Simulation summary

orthorhombic Nb2O5 in Pmma, #51 | TASK | theoretical lowest direct bandgap 2.917 eV; vs experiment: Nb2O5 (orthorhombic T-phase, Pbam): band gap = 3.42 eV (powder, UV-vis spectroscopy)
orthorhombic Zn5CdGeO8 in Immm, #71 | ωB97X | theoretical lowest direct bandgap 7.205 eV | median optical transition energy 15.91 eV